DFT results

compound & space group & system & experimental value & functional & remark & result \\
\hline
trigonal Pb$_2$SrTe$_3$ & P-3m1, no. 164 & - & - & PET-OMat-S (machine-learned potential) & - & lowest ω$_{opt}$(Γ) (< 0 if imaginary) 36.56 cm⁻¹ \\
NaICl2 & P63/mmc & - & - & PBEsol & - & theoretical minimum vertical band gap 1.337 eV \\
alpha-AgGaO2 & R-3m & +0.75% biaxial strain in the (0001) plane & unstrained AgGaO2 (Pna21): volume 13.59 Å³/atom (293 K, diffraction) & PBEsol & - & cell volume per atom 12 Å3/atom \\
cubic CoMn$_2$Sn & F-43m, no. 216 & at 20 GPa & - & r2SCAN & - & theoretical band gap 0.0 eV \\
monoclinic GaPO$_4$ (gallium phosphate) & C2/m, no. 12 & - & GaPO4 (P3121): volume 12.60 Å³/atom (173 K, diffraction) & r2SCAN & - & cell volume per atom 11 Å3/atom \\
cubic N$_{12}$P$_6$SZn$_4$ & I-43m, no. 217 & -4.5% uniaxial strain along [111] & - & GAM & - & theoretical band gap 4.5 eV \\
monoclinic ReTe$_4$V & Cm, no. 8 & at 4 GPa & - & HSE06+D3(BJ) & - & N(E) within ~0.2 eV of E$_F$ 0.247 states/eV per atom \\
YSeH & P-6m2 & - & - & MACE-MPA-0+D3(BJ) (machine-learned potential) & - & E$_f$ -1.6 eV/atom \\
rhombohedral BiSb$_3$Se$_3$ & R-3m, no. 166 & on the lattice of BiSb3Te3 & - & r2SCAN+D3(BJ) & - & mean NN distance 2.916 Å; mean distance between the Se site and its first-shell neighbors 2.984 Å \\
tetragonal Fe$_3$Pd$_3$Pt$_2$ & P-4m2, no. 115 & - & - & revTPSS & doubtful: it includes the strain energy of another functional's geometry & E$_f$ -0.1 eV/atom \\
rhombohedral AlSb (aluminum antimonide) & R-3m, no. 166 & at 6 GPa & AlSb (cubic, F-43m) at ambient pressure: density 4.26 g/cm³ (298 K) & r2SCAN & - & unit cell dimension a 3.160 Å; c-axis length 14.41 Å; ρ$_{calc}$ 5.949 g/cm³; mean NN distance 3.016 Å; minimum distance from Al to its nearest neighbors 3.016 Å; longest center-to-vertex distance in the Al coordination polyhedron 3.160 Å \\
triclinic BiInPd$_4$Sb$_2$ & P1, no. 1 & - & - & r2SCAN & - & N(E) within ~0.4 eV of E$_F$ 0.418 states/eV per atom; total-energy difference E − E(ordered Imm2) -8.078 meV/atom \\
cubic BaLa$_2$O$_4$ & Fd-3m, no. 227 & - & - & HSE06 & - & unit cell dimension a 10.46 Å; ρ$_{calc}$ 5.563 g/cm³; mean NN distance 2.463 Å \\
Ge3Si4C3 & R3m & on the lattice of Sn3Si4C3 & - & SCAN+rVV10 & doubtful & N(E) within ~0.2 eV of E$_F$ 0.082 states/eV per atom \\
Cs2MgCdAg2S4 & C222 & on the lattice of Cs2MgZnAg2S4 & - & HSE06 & - & absorption edge at α = 10 μm⁻¹ 4.107 eV; reflectance R at λ = 589 nm 13.42 %; n(589 nm) 2.156; optical constant k at λ = 589 nm 0.000; n(193 nm) 2.050; optical constant k at λ = 193 nm 1.413 \\
Sc3BiN & Pm-3m & on the lattice of Sc3InN & - & r2SCAN & - & bulk modulus 118 GPa \\